Computed values

With WC, we obtain for In3AlP4 (R3m) a computed E_g^dir of 1.014 eV. Experiment gives In3AlP4 (alloy, P63mc) a band gap of 2.05 eV (nanostructure, 300 K, cathodoluminescence).
Calculations on ScInN2 (P4/mmm) (+3% uniaxial strain along [001], other dimensions held) with r2SCAN yield a computed E_g^dir of 1.095 eV.
With GW (G0W0@PBE), we obtain for KNaH2Te2 (Pm) a computed E_g^dir of 3.755 eV.
With PBEsol, we obtain for Hf3Zr3Ti2O16 (C2) ((010) biaxial strain, ε_∥ = +1%, ε_⊥ = 0) a computed E_g^dir of 3.347 eV.
With GW (G0W0@LDA), we obtain for InAl2As3 (P3m1) a computed E_g^dir of 1.155 eV.
Calculations on K3ClI2 (P-3m1) (-1.2% biaxial strain in the (11-20) plane) with PBE0 yield a computed E_g^dir of 5.540 eV.
With PBE0@PBE, we obtain for zinc-blende SiGe (F-43m) (-0.8% (110) biaxial strain) a computed E_g^dir of 3.252 eV.
With HSEsol, we obtain for HfTiSi2O8 (I-4m2) (-1.2% biaxial strain in the (001) plane) a computed E_g^dir of 4.306 eV.
With HSE06, we obtain for a 2D sheet of GeSnS2Se2 a computed E_g^dir of 1.140 eV.
With GW (G0W0@PBE), we obtain for Pb2ZrTiO6 (P4mm) a computed E_g^dir of 3.570 eV.
With PBE0@PBE, we obtain for WMoS4 (P-6m2) a computed E_g^dir of 2.785 eV. When Mo0.5W0.5S2 (alloy, 2H, P63/mmc) is measured, the smallest direct gap is 1.94 eV (80 K, reflectance spectroscopy).
With LAK, we obtain for TlAg2PS4 (I-42m) a computed E_g^dir of 2.222 eV.
Calculations on InGa3Al2N6 (Cm) ((001) biaxial strain, ε_∥ = +3%, ε_⊥ = 0) with PBE yield a computed E_g^dir of 1.747 eV.
With HSE06, we obtain for AlCu2InO4 (P-3m1) (in the unit cell of ScCu2InO4) a computed E_g^dir of 2.873 eV.
With PBE0, we obtain for InGaAlAs3 (P3m1) (on the lattice of InGaAlSb3) a computed E_g^dir of 0.545 eV.
With GW (G0W0@PBEsol), we obtain for KNbO3 (Pm-3m) (+1.5% biaxial strain in the (001) plane) a computed E_g^dir of 3.195 eV.
Calculations on CsInOS (Pmm2) with HSE06@PBE yield a computed E_g^dir of 1.423 eV.
Calculations on rutile (TiO2) (under uniaxial strain of +2.4% in the [001] direction, other dimensions fixed) with revPBE yield a computed E_g^dir of 1.788 eV. In the lab, unstrained TiO2 (rutile, P42/mnm) shows a smallest direct gap of 3.2 eV.
With HSE06@PBE, we obtain for Ga4SiO8 (C2/m) (at 1.5 gigapascals) a computed E_g^dir of 4.574 eV.
With HSE06, we obtain for Bi4SSeTe4 (C2/m) (at 8 GPa) (remark: doubtful: the gap is so narrow that the bands may be crossed or inverted) a computed E_g^dir of 0.129 eV.
Calculations on MoSn2 (P6_222) (-1.6% (0001) biaxial strain) with HSE06 yield a computed E_g^dir of 0.894 eV.
Calculations on KCd4P3 (R-3m) with HSEsol yield a computed E_g^dir of 0.535 eV.
Calculations on SnSi3O8 (C2/m) (+0.5% (100) biaxial strain) with HSE06@PBE yield a computed E_g^dir of 5.374 eV.
With PBEsol+D3(BJ), we obtain for NaLiSe2 (P6_3/mmc) a computed E_g^dir of 0.475 eV.